DFT results

When TaNb3 in Pm-3n is calculated with MACE-MPA-0 (machine-learned potential), the Hill-averaged shear modulus GH is 46.84 GPa, the E_VRH is 129.5 GPa, the elastic stiffness coefficient c11 is 252.9 GPa, the elastic stiffness coefficient c12 is 147.3 GPa and the elastic stiffness coefficient c44 is 43.24 GPa. When Ti2PtPdSi2 in Pmn21 (+1.2% uniaxial strain along [001]) is calculated with PET-OMat-S (machine-learned potential), the V/N is 15.0 Å^3/atom. When Ba2TiNbO6 in P4/mmm (-1% isotropic strain within the (001) plane) is calculated with optB88-vdW, the N(E) within ~0.2 eV of EF is 0.211 states/eV per atom, the energy difference ΔE with respect to the unstrained lattice is 3.437 meV per atom and the direction-averaged in-plane stress σip (positive for tension) is -3.738 GPa. When PbGe2C in P3m1 is calculated with rev-vdW-DF2, the ρ is 7.714 g/cm³, the mean nearest-neighbor separation is 2.241 angstrom, the length of lattice vector a is 3.246 angstrom and the mean first-shell distance ⟨R⟩ for the Pb site is 2.455 angstrom. We ran DFT-PBE on Lu2V3Ge4 in P21/c and found that its length of lattice vector a is 6.888 angstrom, its unit cell dimension b is 6.883 angstrom, its c lattice constant is 6.780 angstrom and its conventional unit-cell parameter β is 109.7 degrees. When NbW2MoS8 in P3m1 (-1% isotropic strain within the (0001) plane) is calculated with r2SCAN+D3(BJ), the V/N is 17.9 Å^3/atom. We ran DFT-r2SCAN on zincblende Si0.5Ge0.5 in F-43m and found that its K0 is 86 GPa. When Cu6InSn in P4/mmm is calculated with DFT-PBEsol (remark: without LO-TO splitting), the highest Γ-point phonon frequency is 236 cm^-1. We ran PET-MAD-S 1.6 (machine-learned potential) on B1 aluminum nitride (+0.8% isotropic strain within the (111) plane) and found that its energy difference ΔE with respect to the unstrained lattice is 1.966 meV per atom and its direction-averaged in-plane stress σip (positive for tension) is 4.842 GPa. We ran DFT (LDA) on 3R-MoSSe in R3m and found that its calculated smallest direct gap is 1.716 eV. When YScIn2N4 in R-3m (R-3m order with 0% unlike pairs) is calculated with PET-MAD-S 1.6 (machine-learned potential), the V/N is 12.7 Å^3/atom. When BaPbTi2O6 in P4mm (on the lattice of SrPbTi2O6) is calculated with GW (G₀W₀@PBE), the calculated band-gap energy is 3.21 eV. When orthorhombic Sr2Si in Pnma (+0.75% biaxial strain in the (010) plane) is calculated with DFT-PBE, the V/N is 33.9 Å^3/atom. In the lab, unstrained Sr2Si (Pnma) shows a volume of 33.35 Å³/atom (diffraction). We ran DFT-PBE on LiTaO3 in Cmcm and found that its V/N is 14.4 Å^3/atom. In experiments on LiTaO3 (R3c), the volume is 10.57 Å³/atom (293 K, diffraction). When HfTiV2O8 in Imm2 (-0.8% biaxial strain in the (001) plane) is calculated with LAK, the net magnetization is 0.17 μ_B/atom. We ran PET-OMAD-S (machine-learned potential) on In2NP in R3m (+1% biaxial strain in the (0001) plane) and found that its V/N is 20.4 Å^3/atom. When cubic diamond (carbon) (pressurized to 1.5 GPa) is calculated with PBEsol+SOC, the calculated band-gap energy is 4.08 eV. Experimentally, C (diamond, Fd-3m) has a band gap of 5.47 eV (undoped). We ran DFT-PBEsol on an isolated sheet of Hf2ZrTi2S10 (uniaxial strain of -0.5% in the sheet plane, transverse to the shortest primitive vector) and found that its length of lattice vector a is 6.098 angstrom, its unit cell dimension b is 17.49 angstrom, its mean nearest-neighbor separation is 2.449 angstrom, its out-of-plane distance between the outermost atoms is 2.898 angstrom, its minimum distance from S to its nearest neighbors is 2.421 angstrom and its distance from sulfur to the furthest atom in its first coordination sphere is 2.535 angstrom. We ran DFT-HSE06 on In2GaAlN4 in Cm and found that its calculated smallest direct gap is 1.801 eV. When zirconium nitride fluoride in F-43m is calculated with GW (G₀W₀@PBE), the calculated band-gap energy is 4.48 eV. When Sc4Co7Ge6 in Im-3m is calculated with DFT (LDA), the V/N is 13.2 Å^3/atom. When lanthanum zirconate pyrochlore (under uniaxial strain of +0.5% in the [111] direction) is calculated with PET-OMat-S (machine-learned potential), the V/N is 14.6 Å^3/atom. When unstrained La2Zr2O7 (Fd-3m) is measured, the volume is 14.26 Å³/atom (diffraction). When D022 TiAl3 in I4/mmm (-0.8% uniaxial strain along [110]) is calculated with PET-OMat-S (machine-learned potential), the frequency of the lowest Γ-point optical mode (negative values denote imaginary frequencies) is 203.0 cm^-1. When ordered In0.5Ga0.5As in Cm (uniaxial ε_[100] = +2.4%, ε⊥ = 0) is calculated with vdW-DF-cx, the calculated band-gap energy is 0.00 eV. When unstrained In0.5Ga0.5As (alloy, F-43m) is measured, the band gap is 0.81 eV. When ordered GaTe0.5Se0.5 in P-6m2 is calculated with PBE+D3(BJ), the elastic stiffness coefficient c33 is 38.60 GPa and the elastic stiffness coefficient c44 is 9.65 GPa. We ran r2SCAN+rVV10 on 4H-zinc(II) selenide (remark: doubtful: it includes the strain energy of another functional's geometry) and found that its formation enthalpy is -0.82 eV/atom. Experiment gives ZnSe (zincblende, F-43m) a formation enthalpy of -0.8457 eV/atom (300 K). When Ti2VS2Se4 in P3m1 is calculated with DFT-HSE06, the largest on-site spin moment is 1.357 Bohr magnetons. When ZrTiV4Si12 in P2 is calculated with RPBE, the N(E) within ~0.4 eV of EF is 0.365 states/eV per atom. When ordered Mg0.125Zn0.875O in Pm (uniaxial ε_[001] = -1.5%, ε⊥ = 0) is calculated with WC, the reciprocal of the direction-averaged inverse hole effective mass is 0.561 m0. We ran rev-vdW-DF2 on MoReTe4 in P-6m2 and found that its V/N is 26.2 Å^3/atom. When cubic PZO in Pm-3m is calculated with DFT-PBEsol (remark: doubtful), the reciprocal of the direction-averaged inverse hole effective mass is 1.572 m0. We ran DFT-r2SCAN on In3P2As in Pmm2 and found that its V/N is 26.6 Å^3/atom.